Simulation summary

| crystal | space group | functional | G [GPa] | E-modulus [GPa] | measured |
|---|---|---|---|---|---|
| ilmenite-type cadmium metagermanate | - | r2SCAN | 61 | 163 | - |
| Sr₅Nb₄O₁₅ | P3̄c1 | r2SCAN | 67 | 171 | - |
| ScMg₂BTe | P4/mmm | r²SCAN+rVV10 | 52 | 125 | - |
| zirconium tungstate | P1̄ | r²SCAN+rVV10 | 55 | 133 | - |
| Zr6Tc3Ni13Si7 | R3m | r2SCAN | 93 | 243 | - |
| ScZr₂N | P3̄m1 | r2SCAN | 48 | 125 | - |
| TiVSbO6 | P42nm | r²SCAN+U | 101 | 264 | - |
| BaNd₂S₄ | Pnma | r²SCAN+rVV10 | 28 | 69 | - |
| InVO4 | Cmcm | r²SCAN+U | 45 | 115 | - |
| AlPS4 | P-42c | r²SCAN+rVV10 | 11 | 28 | - |
| chromium sulfide chloride | Pmmn | r²SCAN+rVV10 | 29 | 69 | - |
| Li₂Co₃Al₄ | I4/mmm | r2SCAN | 61 | 138 | - |
| Ni₂GaGe₂ | P3̄m1 | r2SCAN | 14 | 39 | - |
| Ca₂La₄CoGe₅ | P2₁/m | r2SCAN | 34 | 84 | - |
| RhPtSi₂ | P2₁/m | r2SCAN | 102 | 261 | - |
| Zn₃Si₈N₁₀ | P2₁/m | r2SCAN | 62 | 146 | - |
| Cs₃Mg₂Cl₇ | I4/mmm | r2SCAN | 11 | 29 | - |
| dimolybdenum phosphide | Pnma | r2SCAN | 133 | 338 | - |
| CsThIr₄Si₄ | P4/mmm | r2SCAN | 54 | 131 | - |
| NaCu₄O₅ | I4/m | PBEsol | 45 | 122 | - |
| SnGe₂ | Pmma | r2SCAN | 38 | 93 | - |
| LaRuOsSi₂ | I4̄m2 | r2SCAN | 84 | 208 | - |
| Ni₁₇Rh₂O₂₀ | P1̄ | r²SCAN+U | 99 | 256 | - |
| V6CrHg2 | I4/mmm | r2SCAN | 26 | 73 | - |
| Ti₂VO₆ | C2/m | r²SCAN+rVV10 | 60 | 164 | - |
| Cu₃Sn | P6₃/mmc | r2SCAN | 44 | 118 | Cu3Sn (Pmmn): shear modulus 46.7 GPa (ultrasonic pulse-echo); Cu3Sn (phase not stated): Young's modulus 141 GPa (intermetallic grain in 78Bi-14Cu-8Sn solder, nanoindentation) |
| CaSnTe₂ | R3̄m | r²SCAN+rVV10 | 26 | 65 | - |
| LaRu₃Si₂ | P6/mmm | r2SCAN | 109 | 272 | - |
| K₃Sr₂Ca₂Bi₃F₂₀ | I4₁/amd | r2SCAN | 31 | 81 | - |
| marcasite-type sodium superoxide | - | r2SCAN | 12 | 33 | - |
| Ag₃Bi₄O₁₂ | Im3̄ | r2SCAN | 51 | 135 | - |
| CuPt₂O₃ | Ama2 | r2SCAN | 49 | 135 | - |